According to DFT-r2SCAN, SnGeO4 in Cmmm, No. 65 (+2% biaxial strain parallel to (001)) has a theoretical smallest direct gap of 1.518 eV.
At the rVV10 level, SnHgSeTe in Pm, No. 6 (-0.8% biaxial strain parallel to (100)) shows a theoretical band gap of 0.00 eV.
At the r2SCAN+D3(BJ) level, β-zirconium nitride chloride (-4.5% biaxial strain parallel to (0001)) shows a lattice constant a of 3.442 Å, a lattice constant c of 28.50 Å, a density of 4.792 g/cm³, a mean distance to the nearest neighbour of 2.275 Å, a shortest distance from N to its first shell of neighbours of 2.054 Å and a longest distance from N to its first shell of neighbours of 2.263 Å. When unstrained ZrNCl (R-3m) is measured, a = 3.605, c = 27.672 Å (single crystal, single-crystal X-ray diffraction).
At the MACE-MPA-0 (machine-learned potential) level, Cu5Zn in P-3m1, No. 164 (+1.2% biaxial strain parallel to (11-20)) shows a volume of 12.6 Å³/atom.
At the DFT-PBEsol level, HfMoN2 in P-6m2, No. 187 (strained +2.25% in shear between [11-20] and [0001]) shows a density of states within about 0.2 eV of the Fermi level of 0.280 states/eV per atom, a mean Fermi velocity of 2.486 10⁵ m/s, an energy relative to the unstrained cell of 3.315 meV/atom and a shear stress of 4.391 GPa.
According to PBE+D3(BJ), HfTiBr8 in P2 has a volume of 30.8 Å³/atom.
According to GFN1-xTB (tight binding), GeSi2N4 in P21/m, No. 11 (under uniaxial strain of +0.5% in the [001] direction) has a hole mass (harmonic mean over directions) of 2.104 m_e, an energy relative to the unstrained cell of 0.194 meV/atom and a uniaxial stress, positive in tension of 1.052 GPa.
At the DFT (LDA) level, TiNbN2 in C2/m shows a shortest distance from Nb to another atom of 2.146 Å.
According to MACE-MPA-0 (machine-learned potential), cubic perovskite calcium titanate (at 16 GPa) has a volume of 10.9 Å³/atom. As measured, CaTiO3 (Pnma) at ambient pressure has a volume of 11.18 Å³/atom (diffraction).
According to MACE-MPA-0 (machine-learned potential), GaSn11 in Cm, No. 8 (-2.4% biaxial strain parallel to (001)) has a volume of 27.0 Å³/atom.
At the DFT-PBEsol level, Pb2SnGe in P-4m2 (remark: without LO-TO splitting) shows a highest zone-center phonon frequency of 173 cm-1.
At the DFT-PBE level, LuV4P2 in P42/mnm, No. 136 shows a lattice constant a of 7.864 Å and a lattice constant c of 3.341 Å.
At the PET-OMat-S (machine-learned potential) level, InGa4P5 in R3m, No. 160 shows a volume of 22.0 Å³/atom.
According to MACE-MPA-0 (machine-learned potential), InGaAlSb3 in P3m1, No. 156 has a volume of 31.9 Å³/atom.
At the DFT-r2SCAN level, Sn4SSeTe2 in Pm, No. 6 shows a theoretical band gap of 0.78 eV.
At the DFT-r2SCAN level, tetragonal SrTiO3 in I4/mcm (+2% uniaxial strain along [001]) shows a lowest optical phonon at the zone centre (negative if imaginary) of -190.8 cm⁻¹.
According to DFT-r2SCAN, ZrTi3O8 in P2 (+1.6% uniaxial strain along [001], other dimensions held) has a theoretical band gap of 3.05 eV.
At the PBE+D3(BJ) level, ZnGePAs in I212121 (remark: doubtful: it includes the strain energy of another functional's geometry) shows a formation energy of -0.15 eV/atom.
According to HSE06@PBE, HfZrO4 in P-4m2 (at 3 GPa) has a theoretical smallest direct gap of 6.447 eV.
According to PBE+D3(BJ), PtSSe in P63mc, No. 186 has a formation energy of 0.06 eV/atom.
According to PET-OMat-S (machine-learned potential), Li6Hf2O7 in C2/c, No. 15 has a volume of 10.4 Å³/atom.
At the DFT-PBE level, In3ScAl2N6 in P31m, No. 157 (under uniaxial strain of -0.8% in the [11-20] direction) shows a volume of 13.8 Å³/atom.
At the DFT-r2SCAN level, TiTaRu2 in Fm-3m, No. 225 (at 12 GPa) (remark: doubtful) shows a density of states within about 0.2 eV of the Fermi level of 0.696 states/eV per atom.
At the DFT-PBE level, cotunnite hafnium oxide (at 3 GPa) shows a mean electron effective mass of 0.90 m_e.
According to HSE06@PBE, Ga2TeSe in P-6m2, No. 187 (-1% biaxial strain parallel to (0001)) has a theoretical band gap of 0.99 eV. Experiment gives GaTe0.5Se0.5 (alloy, monoclinic, C2/m) a band gap of 1.8 eV (nanostructure, photoluminescence).
At the DFT-PBEsol level, NaLaSi4 in Pmmm shows a volume of 20.7 Å³/atom.
At the PBE+D3(BJ) level, WMoS4 in Pmma, No. 51 (at 3 GPa) shows a mean electron effective mass of 0.56 m_e.
At the MACE-MPA-0 (machine-learned potential) level, La4MgOS6 in P63mc, No. 186 shows a volume of 22.4 Å³/atom.
At the PBE+D4 level, In2GaN2As in Imm2, No. 44 (remark: doubtful: it includes the strain energy of another functional's geometry) shows a formation energy of 0.02 eV/atom.
According to DFT-PBEsol, lanthanum hexaboride (LaB6) in Pm-3m, No. 221 has a volume of 10.1 Å³/atom. Experiment gives it a volume of 10.26 Å³/atom (diffraction).
According to PET-OMat-S (machine-learned potential), Cr3Te in Fm-3m, No. 225 has a lowest optical phonon at the zone centre (negative if imaginary) of 147.8 cm⁻¹.
According to DFT-PBE, YSc2InN4 in R3m, No. 160 has a bulk modulus of 177 GPa.